Task: estimate the the Hubbard-I limit (on PBEsol, with multiplets scaled to measurement) result for hexagonal Bi3 Cu1 La2 Sm3 [#193].
Answer: height of the empty 4f level above the Fermi level 0.51 eV and valence of the lanthanide in the Hubbard-I limit 3